{"compound": "Ta3Sn", "space_group": "Pm-3n", "system": "-1.2% biaxial strain in the (001) plane", "method": "PBE", "mean atomic volume [A^3/atom]": 18.7, "experiment": "unstrained Ta3Sn (Pm-3n): volume = 18.36 Å³/atom (diffraction)"}
{"compound": "rutile VO2", "space_group": "P42/mnm", "system": "-2.4% biaxial strain in the (110) plane", "method": "PET-OMat-S (machine-learned potential)", "remark": "doubtful: it relaxed to a cell whose proportions differ from the given one's by over 8%", "mean atomic volume [A^3/atom]": 9.9, "experiment": "unstrained VO2 (P42/mnm): volume = 9.77 Å³/atom (diffraction)"}
{"compound": "CrInO3", "space_group": "R3c, no. 161", "system": "+2% biaxial strain in the (10-10) plane, other dimensions held", "method": "PBE", "maximum local spin moment [μB]": 2.454, "strain energy Es [meV atom⁻¹]": 9.097, "average in-plane normal stress (+ tensile, − compressive) [GPa]": 6.925, "experiment": "unstrained CrInO3 (Pnma): ordered moment = 2.5 μB (for Cr, 1.5 K, neutron powder diffraction)"}
{"compound": "ZrMnO3", "space_group": "R-3, no. 148", "system": "-0.8% uniaxial strain along [1-100]", "method": "PET-OMat-S (machine-learned potential)", "strain energy Es [meV atom⁻¹]": 0.435, "stress along the uniaxial loading direction (positive for tension) [GPa]": -1.352}
{"compound": "WCdMgGeO6", "space_group": "R3, no. 146", "method": "PET-OMat-S (machine-learned potential)", "G_VRH [GPa]": 43.08, "E_Hill [GPa]": 113.5, "elastic modulus C11 [GPa]": 181.5, "elastic modulus C12 [GPa]": 91.29, "elastic modulus C13 [GPa]": 69.96, "elastic modulus C33 [GPa]": 126.8}
{"compound": "ordered Mg0.375Zn0.625Se", "space_group": "Pm, no. 6", "method": "HSE06@PBE", "calculated Eg [eV]": 2.70}
{"compound": "NiPtFeMn", "space_group": "P4mm, no. 99", "method": "MACE-MPA-0 (machine-learned potential)", "mean atomic volume [A^3/atom]": 13.3}
{"compound": "SnHfSSe3", "space_group": "P3m1, no. 156", "method": "r²SCAN+rVV10", "hole effective mass (harmonic mean over directions) [mₑ]": 0.294}
{"compound": "t-HfO2", "system": "-1.5% biaxial strain in the (001) plane", "method": "PBEsol", "a-axis lattice constant [angstrom]": 3.499, "lattice parameter c [angstrom]": 5.167, "density [g/cm^3]": 11.05, "mean nearest-neighbour (NN) spacing [angstrom]": 2.042, "min. O–1NN distance [angstrom]": 2.042, "maximum first-shell bond length around oxygen [angstrom]": 2.042, "experiment": "unstrained HfO2 (tetragonal, P42/nmc): density = 10.01 g/cm³ (high-temperature phase)"}
{"compound": "WCdSr2O6", "space_group": "I4/m, no. 87", "system": "on the lattice of Sr2MgWO6", "method": "BLYP", "calculated min. direct gap [eV]": 3.144}
{"compound": "Hf3S5Se", "system": "nanosheet", "method": "r²SCAN", "electron affinity (EA) [eV]": 5.00}
{"compound": "hexagonal CdSe", "method": "r²SCAN", "a-axis lattice constant [angstrom]": 4.343, "lattice parameter c [angstrom]": 7.084, "density [g/cm^3]": 5.492, "mean nearest-neighbour (NN) spacing [angstrom]": 2.657, "experiment": "a = 4.299, c = 7.01 Å (hexagonal), density = 5.68 g/cm³ (hexagonal, single crystal, 293 K)"}
{"compound": "Ga3B2P3Sb2", "space_group": "R3m", "system": "at 8 GPa", "method": "PBE", "volume change [%]": -8.480}
{"compound": "TbMn4Co5Ge4", "space_group": "I4/mcm", "method": "PBE", "mean atomic volume [A^3/atom]": 13.5}
{"compound": "V2Se5", "space_group": "Pmmn, no. 59", "method": "PBE", "DOS within ~0.4 eV of EF [states/eV per atom]": 0.686, "spin polarization P close to the Fermi level [%]": 8.85, "maximum local spin moment [μB]": 0.681}
{"compound": "Ge2HfTiO6", "space_group": "I4mm, no. 107", "method": "MACE-MPA-0 (machine-learned potential)", "formation energy [eV per atom]": -2.39}
{"compound": "ordered Ga0.75Al0.25As", "space_group": "Amm2, no. 38", "system": "at 8 GPa", "method": "r²SCAN", "mean atomic volume [A^3/atom]": 21.0}
{"compound": "ordered AlAs0.5Sb0.5", "space_group": "P3m1, no. 156", "method": "PET-OMat-S (machine-learned potential)", "mean atomic volume [A^3/atom]": 26.8}
{"compound": "V3In3Ni2O14", "space_group": "P31m, no. 157", "method": "PBE+U", "a-axis lattice constant [angstrom]": 8.349, "lattice parameter c [angstrom]": 5.345}
{"compound": "AgCoO2", "space_group": "R-3m", "system": "+1.5% uniaxial strain along [0001]", "method": "CHGNet 0.3.0+D3(BJ) (machine-learned potential)", "remark": "without LO-TO splitting", "highest optical phonon frequency at Γ [cm⁻¹]": 480}
{"compound": "Au2AgIn2", "space_group": "P3m1", "system": "at 6 GPa", "method": "LDA", "calculated Eg [eV]": 0.00}
{"compound": "TiZrPb2O6", "space_group": "P4/mmm, no. 123", "system": "at 5 GPa, started as P4/mmm", "method": "HSE06", "calculated Eg [eV]": 3.35}
{"compound": "ScLiZr2O6", "space_group": "I-42m", "method": "PBEsol", "mean atomic volume [A^3/atom]": 12.3}
{"compound": "Co8NbAl2Ti", "space_group": "R3m, no. 160", "method": "MACE-MPA-0 (machine-learned potential)", "lowest ω_opt(Γ) (< 0 if imaginary) [cm⁻¹]": 12.65}